{"formula": "K2TiWO6", "sg": "R3m", "xc": "DFT (r2SCAN)", "V/N [Å^3/atom]": 12.2}
{"formula": "LaVMnB6", "sg": "Imm2", "xc": "DFT (r2SCAN)", "V/N [Å^3/atom]": 9.9}
{"formula": "LuBiTe", "sg": "P4/nmm, no. 129", "xc": "r2SCAN+rVV10", "V/N [Å^3/atom]": 28.3}
{"formula": "NiAsP", "sg": "Cc, no. 9", "xc": "DFT (r2SCAN)", "V/N [Å^3/atom]": 16.2}
{"formula": "AlVO4", "sg": "F-43m, no. 216", "xc": "PBE0", "V/N [Å^3/atom]": 20.7}
{"formula": "NbTeI", "sg": "R3m", "xc": "r2SCAN+rVV10", "V/N [Å^3/atom]": 27.9}
{"formula": "K2Na3Au5H15", "sg": "Fmmm, no. 69", "xc": "DFT (r2SCAN)", "V/N [Å^3/atom]": 12.7}
{"formula": "Pt3B2", "sg": "R-3c, no. 167", "xc": "DFT-PBE", "V/N [Å^3/atom]": 12.5}
{"formula": "CsNaCo4As4", "sg": "P4/mmm, no. 123", "xc": "DFT (r2SCAN)", "V/N [Å^3/atom]": 19.1}
{"formula": "Ba2IrNbO6", "sg": "P4/mmm, no. 123", "xc": "DFT (r2SCAN)", "V/N [Å^3/atom]": 13.5}
{"formula": "H5As3O10", "sg": "P-1, no. 2", "experimental value": "volume = 10.29 Å³/atom (diffraction)", "xc": "HSE06+D3", "V/N [Å^3/atom]": 10.1}
{"formula": "BaGeP2Se6", "sg": "P2_1, no. 4", "xc": "r2SCAN+rVV10", "V/N [Å^3/atom]": 27.2}
{"formula": "BaZnO2", "sg": "P3_121, no. 152", "experimental value": "volume = 17.00 Å³/atom (diffraction)", "xc": "DFT (r2SCAN)", "V/N [Å^3/atom]": 16.8}
{"formula": "BaSrMg2Se4", "sg": "Cm", "xc": "r2SCAN+rVV10", "V/N [Å^3/atom]": 28.1}
{"formula": "BiScBr6", "sg": "R3", "xc": "r2SCAN+rVV10", "V/N [Å^3/atom]": 32.6}
{"formula": "Rb2Li2HfSe4", "sg": "C2/m, no. 12", "xc": "DFT (r2SCAN)", "V/N [Å^3/atom]": 25.6}
{"formula": "Ac3CuGeO7", "sg": "P6_3, no. 173", "xc": "DFT (r2SCAN)", "V/N [Å^3/atom]": 15.3}
{"formula": "LaCoSn2", "sg": "Cmcm, no. 63", "xc": "DFT (r2SCAN)", "V/N [Å^3/atom]": 23.9}
{"formula": "KIO2F2", "sg": "Pca2_1, no. 29", "experimental value": "volume = 17.53 Å³/atom (diffraction)", "xc": "r2SCAN+rVV10", "V/N [Å^3/atom]": 16.9}
{"formula": "KGaSe2", "sg": "C2/c, no. 15", "xc": "r2SCAN+rVV10", "V/N [Å^3/atom]": 29.1}
{"formula": "AuSb8", "sg": "P-3m1, no. 164", "xc": "DFT (r2SCAN)", "V/N [Å^3/atom]": 29.0}
{"formula": "Sc2ON", "sg": "I41/amd", "xc": "DFT-PBEsol", "V/N [Å^3/atom]": 10.9}
{"formula": "Ba2PbHfO6", "sg": "R-3, no. 148", "xc": "hybrid DFT (HSE06)", "V/N [Å^3/atom]": 15.0}
{"formula": "Pt2AlTaO8", "sg": "Immm, no. 71", "xc": "DFT (r2SCAN)", "V/N [Å^3/atom]": 10.7}